We ran r2SCAN on SrCu2O2 [I41/amd] (uniaxially strained by -1.6% along [110]) and found that its lattice constant a is 5.433 Å, its lattice constant c is 9.828 Å, its density is 5.650 g/cm³, its mean distance to the nearest neighbour is 1.958 Å, its shortest distance from O to its first shell of neighbours is 1.833 Å and its longest distance from O to its first shell of neighbours is 1.833 Å. When unstrained SrCu2O2 (I41/amd) is measured, a = 5.469, c = 9.826 Å (powder) and the density is 5.54 g/cm³ (single crystal, X-ray density, X-ray diffraction).
When CrB-type nickel monoboride is calculated with PBEsol, the phonon-limited resistivity at 300 K is 9.9 μΩ cm. Measurements on it find a resistivity of 50 μΩ cm (295 K).